Computed values

When cubic barium zirconate [No. 221] is calculated with PBE, the volume is 15.1 Å³/atom. Measurements on it find a volume of 14.73 Å³/atom (diffraction).

We ran PET-OMAD-S+D3(BJ) (machine-learned potential) on ferroelectric LiTaO3 [R3c] (-2.4% biaxial strain in the (11-20) plane) and found that its volume is 9.9 Å³/atom. Experimentally, unstrained LiTaO3 (R3c) has a volume of 10.56 Å³/atom (diffraction).

We ran optB88-vdW on ordered Rb0.5K0.5Au [No. 225] (P = 2 GPa) and found that its volume is 28.7 Å³/atom.

We ran SevenNet-0 (machine-learned potential) on lithium nickel oxide (LiNiO2) [No. 123] (-0.75% (110) biaxial strain) and found that its volume is 8.4 Å³/atom.

We ran PBE+U on Tb2MnNiO6 [No. 14] and found that its volume is 11.2 Å³/atom.

When Hf2Ti2VN5 [R3m] is calculated with PBE, the volume is 10.3 Å³/atom.

When iron (Fe) [No. 225] is calculated with SevenNet-0 (machine-learned potential), the volume is 10.7 Å³/atom. In the lab, it shows a volume of 11.58 Å³/atom (diffraction).

We ran PBE on hexagonal barium titanate and found that its volume is 13.5 Å³/atom. Experimentally, it has a volume of 13.21 Å³/atom (296 K, diffraction).

When Au4CuIn2Sn [Pmm2] is calculated with PET-OMat-S (machine-learned potential), the volume is 20.6 Å³/atom.

When Ti2NbMo3 [Cmmm] (-1.2% biaxial strain in the (001) plane) is calculated with PBEsol, the volume is 15.5 Å³/atom.

We ran PBEsol on pyrite-type ZnSe2 [Pa-3] and found that its volume is 20.3 Å³/atom.

We ran SevenNet-0 (machine-learned potential) on ordered W0.5Mo0.5O3 [No. 103] and found that its volume is 14.4 Å³/atom.